ordered In0.75Al0.25As (Pmm2) | PBEsol | Voigt–Reuss–Hill shear modulus 29.33 GPa | isotropic Young's modulus in the Voigt–Reuss–Hill (VRH) scheme 75.59 GPa | Poisson's ratio (Voigt–Reuss–Hill average) 0.288 | hardness (Vickers, empirical estimate) 4.429 GPa | speed of sound (longitudinal, polycrystalline) 4.352 km/s | isotropic aggregate VS 2.373 km/s
Ga2InN3 (P3m1) | PET-MAD-S 1.6 (machine-learned potential) | Voigt–Reuss–Hill shear modulus 81.66 GPa | isotropic Young's modulus in the Voigt–Reuss–Hill (VRH) scheme 210.7 GPa | elastic stiffness c11 295.7 GPa | elastic stiffness c12 105.5 GPa | elastic stiffness c13 86.67 GPa | elastic stiffness c33 356.1 GPa
tantalum monocarbide (TaC) (P63/mmc), external pressure of 3 GPa | SevenNet-0 (machine-learned potential) | Voigt–Reuss–Hill shear modulus 46.98 GPa | isotropic Young's modulus in the Voigt–Reuss–Hill (VRH) scheme 132.8 GPa | H − HB1 233.8 meV per atom [experimental value: TaC (Fm-3m) at ambient pressure: shear modulus = 216 GPa (room-temperature experiment of Brown et al. 1966), Young's modulus = 560 GPa]
InSc2Al2N5 (C2/m) | PET-OMat-S (machine-learned potential) | Voigt–Reuss–Hill shear modulus 130.4 GPa | isotropic Young's modulus in the Voigt–Reuss–Hill (VRH) scheme 319.8 GPa
Cd4GeSiO8 (P3m1) | SevenNet-l3i5 (machine-learned potential) | Voigt–Reuss–Hill shear modulus 21.87 GPa | isotropic Young's modulus in the Voigt–Reuss–Hill (VRH) scheme 60.87 GPa | elastic stiffness c11 101.2 GPa | elastic stiffness c12 79.90 GPa | elastic stiffness c13 77.22 GPa | elastic stiffness c33 214.5 GPa
half-Heusler RuNbSb (F-43m) | PBE | Voigt–Reuss–Hill shear modulus 66.25 GPa | isotropic Young's modulus in the Voigt–Reuss–Hill (VRH) scheme 175.8 GPa | elastic stiffness c11 259.0 GPa | elastic stiffness c12 124.7 GPa | elastic stiffness c44 65.66 GPa
ε-InSe (P-6m2) | PBE+D3(BJ) | Voigt–Reuss–Hill shear modulus 15.55 GPa | isotropic Young's modulus in the Voigt–Reuss–Hill (VRH) scheme 39.42 GPa | energy difference ΔE with respect to the P63/mmc phase -1.62 meV per atom | Poisson's ratio (Voigt–Reuss–Hill average) 0.268
titanium orthosilicate (TiSiO4) (Pmc21) | MACE-MPA-0 (machine-learned potential) | Voigt–Reuss–Hill shear modulus 19.95 GPa | isotropic Young's modulus in the Voigt–Reuss–Hill (VRH) scheme 39.93 GPa | Poisson's ratio (Voigt–Reuss–Hill average) 0.001 | speed of sound (longitudinal, polycrystalline) 4.309 km/s | isotropic aggregate VS 3.046 km/s | Debye temperature derived from elastic moduli 375.1 K
WZrCu2O6 (R-3) | PET-MAD-S 1.6 (machine-learned potential) | Voigt–Reuss–Hill shear modulus 67.30 GPa | isotropic Young's modulus in the Voigt–Reuss–Hill (VRH) scheme 182.4 GPa | Poisson's ratio (Voigt–Reuss–Hill average) 0.355 | speed of sound (longitudinal, polycrystalline) 6.372 km/s | isotropic aggregate VS 3.019 km/s | Debye temperature derived from elastic moduli 452.0 K
Ga3PAsSb (P3m1) | PET-OMAD-S (machine-learned potential) | Voigt–Reuss–Hill shear modulus 34.58 GPa | isotropic Young's modulus in the Voigt–Reuss–Hill (VRH) scheme 87.25 GPa | elastic stiffness c11 110.3 GPa | elastic stiffness c12 37.38 GPa | elastic stiffness c13 31.54 GPa | elastic stiffness c33 128.1 GPa
ordered Cd0.5Zn0.5Se (P3m1) | PET-OMAD-S+D3(BJ) (machine-learned potential) | Voigt–Reuss–Hill shear modulus 18.70 GPa | isotropic Young's modulus in the Voigt–Reuss–Hill (VRH) scheme 50.83 GPa | elastic stiffness c11 82.51 GPa | elastic stiffness c12 48.12 GPa | elastic stiffness c13 43.40 GPa | elastic stiffness c33 107.5 GPa
Mg2KRbF6 (Fm-3m) | SevenNet-l3i5 (machine-learned potential) | Voigt–Reuss–Hill shear modulus 41.68 GPa | isotropic Young's modulus in the Voigt–Reuss–Hill (VRH) scheme 102.9 GPa | elastic stiffness c11 115.8 GPa | elastic stiffness c12 39.05 GPa | elastic stiffness c44 44.05 GPa | Poisson's ratio (Voigt–Reuss–Hill average) 0.235
half-Heusler SnPdZr | r2SCAN (remark: doubtful: the cell isn't fully relaxed) | Voigt–Reuss–Hill shear modulus 61.57 GPa | isotropic Young's modulus in the Voigt–Reuss–Hill (VRH) scheme 159.5 GPa | elastic stiffness c11 199.1 GPa | elastic stiffness c12 95.15 GPa | elastic stiffness c44 68.96 GPa | Poisson's ratio (Voigt–Reuss–Hill average) 0.295
ordered Hf0.5Ti0.5Ge (P21/m) | SevenNet-l3i5 (machine-learned potential) | Voigt–Reuss–Hill shear modulus 47.24 GPa | isotropic Young's modulus in the Voigt–Reuss–Hill (VRH) scheme 126.3 GPa
Zn2YbSb2 (P-3m1) | PET-OMat-S (machine-learned potential) (remark: doubtful: it relaxed to a cell whose proportions differ from the given one's by over 8%) | Voigt–Reuss–Hill shear modulus 15.09 GPa | isotropic Young's modulus in the Voigt–Reuss–Hill (VRH) scheme 41.58 GPa | elastic stiffness c11 77.11 GPa | elastic stiffness c12 61.80 GPa | elastic stiffness c13 35.44 GPa | elastic stiffness c33 92.67 GPa
ordered Ta0.5Nb0.5Mo (P2/m) | PET-MAD-S 1.6 (machine-learned potential) | Voigt–Reuss–Hill shear modulus 64.59 GPa | isotropic Young's modulus in the Voigt–Reuss–Hill (VRH) scheme 170.1 GPa | Poisson's ratio (Voigt–Reuss–Hill average) 0.316 | speed of sound (longitudinal, polycrystalline) 4.567 km/s | isotropic aggregate VS 2.367 km/s | Debye temperature derived from elastic moduli 308.2 K